DFT results

formula, symmetry, system, measured, functional, remark, volume [Å³/atom]
trigonal Nb2Co4Pt3, "P-3m1, no. 164", -, -, SevenNet-l3i5 (machine-learned potential), -, 13.9
rutile NbO2, P42/mnm, -, NbO2 (I41/a): volume 11.71 Å³/atom (diffraction), r²SCAN, -, 11.8
orthorhombic Sr2Ba2SiGe, "Imma, no. 74", -, -, MACE-MPA-0 (machine-learned potential), -, 37.9
trigonal Ge3Si2C, "P3m1, no. 156", at 4 GPa, -, MACE-MPA-0 (machine-learned potential), -, 17.6
tetragonal BaYTi2O6, "P4/mmm, no. 123", -, -, MACE-MPA-0 (machine-learned potential), -, 12.5
cubic LaAg5, "F-43m, no. 216", -, -, GGA-PBEsol, -, 19.7
monoclinic C34H24O2, "C2/c, no. 15", -, -, rVV10, -, 9.4
tetragonal Ni2PdCuIn8, "P422, no. 89", -, -, PET-OMat-S (machine-learned potential), -, 19.7
rhombohedral Gd2Rh3Al, "R-3m, no. 166", -, -, GGA-PBEsol, -, 17.5
GeSSe, P2, -, -, rev-vdW-DF2, doubtful: it relaxed to a cell whose proportions differ from the given one's by over 8%, 24.3
rhombohedral Mg2RhAl3, "R-3m, no. 166", at 10 GPa, -, HSEsol, -, 15.1
tetragonal Mg4AlSe5, "I4/mmm, no. 139", -, -, PET-OMAD-S (machine-learned potential), -, 20.1
L12 Fe3Pt, "Pm-3m, no. 221", -, volume 12.97 Å³/atom (diffraction), GGA-PBEsol, -, 12.4
rhombohedral GaS, "R-3m, no. 166", -, GaS (P63/mmc): volume 21.57 Å³/atom (diffraction), rev-vdW-DF2, -, 21.8
cubic PdNi3S4, "P-43m, no. 215", -, -, GGA-PBEsol, -, 15.5
orthorhombic Rh3PtAl4, "Pmmm, no. 47", -, -, r²SCAN, -, 13.5
triclinic C4H20B4Cl2N2O6, "P-1, no. 2", at 2 GPa, -, r2SCAN+D4, -, 8.2
wurtzite InSb, "P63mc, no. 186", +1.2% uniaxial strain along [0001], unstrained InSb (F-43m): volume 33.85 Å³/atom (diffraction), HSE12s, -, 35.1
tetragonal Mn2CoInN, "P4/mmm, no. 123", +1% biaxial strain in the (001) plane, -, GGA-PBEsol, -, 11.3
trigonal CoAu3Ta4, "P-3m1, no. 164", -, -, r²SCAN, -, 19.0
cubic SrSi2, "P4332, no. 212", -, volume 23.26 Å³/atom (diffraction), WC, -, 23.1
monoclinic Sc2CuC2, "C2/m, no. 12", -2% uniaxial strain along [001], -, r²SCAN, -, 13.7
tetragonal TiTaNiAl5, "P4/mmm, no. 123", -, -, HSE06, doubtful, 15.3
rhombohedral Cs2Rb2KCuSb2, "R-3m, no. 166", -, -, r²SCAN, -, 41.2